Computed values

Compound & Symmetry & System & experimental value & Theory & Remark & Result \\
\hline
LiSH & Cc & - & - & r2SCAN & without LO-TO splitting & top optical phonon 2647 cm-1 \\
RbBeBr₃ & Immm & - & - & r2SCAN+rVV10 & - & lowest optical vibration 20 cm⁻¹; highest vibration at Γ, with the longitudinal shift 603 cm⁻¹; total width of the hyperbolic ranges 105 cm⁻¹; lowest polar vibration 53 cm⁻¹ \\
LuHfAu₄ & P4/mmm & - & - & r2SCAN & - & volume 19 Å³/atom \\
Li₂CuUO₄ & I4/mmm & - & - & r2SCAN+U & - & largest atomic moment 0.86 μB; magnetisation 0.00 T; lead of parallel spins over the best other order -3 meV per magnetic atom \\
Ba₃PtTe₂ & Immm & - & - & r2SCAN+rVV10 & - & energy of formation -1.6 eV/atom \\
BaAgSF & P4/nmm & - & - & r2SCAN+rVV10 & - & calculated least direct gap 1.92 eV \\
IrZnGa₂ & Fm-3m & - & - & r2SCAN & - & volume 14 Å³/atom \\
La₂Pt₂I & P6₃/mmc & - & - & r2SCAN+rVV10 & - & net moment 0.0 μB/atom \\
YAgS₂ & I4₁md & - & - & r2SCAN with independent particles and HSE06's gap, where absorption reaches 1 per μm & by direct transitions alone, 1.35 eV above the indirect gap & photon energy at which absorption reaches 1 per μm 3.23 eV \\
GeSi & Pmma & - & Si0.5Ge0.5 (alloy, amorphous): optical gap 1.45 eV (film, hydrogenated a-Si,Ge:H, about 50 at.% Ge, glow discharge, Tauc plot) & HSE06 & - & calculated band gap 0.9 eV \\
Cs₂CaSnO₄ & P2₁/m & - & - & r2SCAN & - & net moment 0.0 μB/atom \\
Cr₂Se₃ & C2/m & - & - & r2SCAN+rVV10 & the magnetic order is undecided & net moment 1.2 μB/atom \\
Y₂Po₃O₉ & C2 & - & - & r2SCAN & - & density 7.68 g/cm³; energy above competing phases 28 meV/atom; cohesive energy 4.95 eV/atom \\
HoTl₃In₄ & P4/mmm & - & - & r2SCAN & 4f moments left out & net moment 0.0 μB/atom \\
C₂H₅O₂N & P3₂ & - & - & r2SCAN+D4 & - & density 1.65 g/cm³; energy above competing phases 93 meV/atom \\
BaThO₃ & Imma & - & BaThO3 (Pm-3m): volume 17.98 Å³/atom (diffraction) & r2SCAN+rVV10 & - & volume 18 Å³/atom \\
LaYBiO2 & C2/m & - & - & r2SCAN+rVV10 & - & spin polarisation of the current, negative for the minority spin 0.0 %; root-mean-square Fermi velocity 11.07 10⁵ m/s; lowest plasma frequency of any direction 0.10 eV; resistivity times mean free path 52.9 10⁻¹⁶ Ω m²; resistivity times mean free path, along the best axis 17.7 10⁻¹⁶ Ω m²; highest plasma frequency 5.54 eV \\
KY₂CuS₄ & Cmcm & temperature: 300, bands: hse06, carriers: holes, doping: 19 & - & derived from HSE06 and from r2SCAN's bands fitted to HSE06's (with spin-orbit coupling) & - & calculated band gap with spin-orbit coupling 2.00 eV \\
β-V₂O₅ & - & - & - & r2SCAN+rVV10 & - & exfoliation energy 24.3 meV/Å² \\
LiAuTe & Cmcm & - & - & HSE06 & - & electronic permittivity 6.06; lowest optical vibration at Γ -12 cm⁻¹; highest vibration at Γ, with the longitudinal shift 365 cm⁻¹ \\
Na₂TaWO₆ & P4/mmm & - & - & r2SCAN+rVV10 & the magnetic order is undecided & net moment 0.0 μB/atom \\
SrB₂C₆ & P6/mmm & - & - & r2SCAN & - & net moment 0.0 μB/atom \\
Fe2CuGe & P4/mmm & - & - & r2SCAN & - & net moment 0.0 μB/atom \\
SrAuAl & Imm2 & - & - & r2SCAN & - & calculated band gap 0.0 eV \\
Li₃MnCuAs₂ & Pnma & - & - & r2SCAN & - & density-of-states mass of the electrons 0.94 mₑ; electron mass in the lightest direction 0.68 mₑ; electron mass in the heaviest direction 1.57 mₑ; electrons' distance to the next band at their edge 0.17 eV; density-of-states mass of the holes 0.90 mₑ; hole mass in the lightest direction 0.14 mₑ \\
monoclinic AlNbO₄ & C2/m & - & - & r2SCAN, of the electrons alone, at long wavelengths & - & refractive index 1.956; birefringence 0.091 \\
LiCo₂Si & Fm-3m & - & - & PBEsol & - & energy of formation -0.5 eV/atom \\
KLaSe₂ & R-3m & temperature: 300 & - & Boltzmann equation in PET-MAD, on a structure that the potential relaxed and DFT didn't & - & mean lattice thermal conductivity at 300 K by the Boltzmann equation in a learned potential 3.52 W/(m K); lattice thermal conductivity in its best direction at 300 K by the Boltzmann equation in a learned potential 4.53 W/(m K); lattice thermal conductivity in its worst direction at 300 K by the Boltzmann equation in a learned potential 1.49 W/(m K); ratio of the best direction's lattice thermal conductivity to the worst's at 300 K by the Boltzmann equation in a learned potential 3.03; mean lattice thermal conductivity with one isotope of each element at 300 K by the Boltzmann equation in a learned potential 3.58 W/(m K); mean width of the phonons, as a share of their frequency, at 300 K by the Boltzmann equation in a learned potential 1.4 % \\
BaSrO₂ & R-3m & - & - & DD-r2SCANH with spin-orbit coupling & - & excess of the least direct gap over the band gap by DD-r2SCANH 0.00 eV \\
BaCd₂Pb₂ & I4/mmm & wavelength: 532, thickness: 10 & - & PBEsol & - & least plasma energy over polarisations 3.52 eV; reflectance at 532 nm 59 %; plasmonic quality −ε1/ε2 at 532 nm 0.42; lightness L* 81; redness a* -2; yellowness b* 4 \\
ScPt4Ag4 & I4/mmm & - & - & PBE & - & energy of formation -0.3 eV/atom \\
CuGaSi₂As₄ & I-42m & - & - & a calculation of effective masses (r2SCAN on HSE06's structure, without spin-orbit coupling) & - & hole mass in the lightest direction 0.28 mₑ; hole mass in the heaviest direction 0.36 mₑ; holes' distance to the next band at their edge 0.00 eV; electrons' least distance to the next band, among the states near their edge 0.97 eV; holes' least distance to the next band, among the states near their edge 0.00 eV; distance from the electrons' edge to the other spin's 0.00 eV \\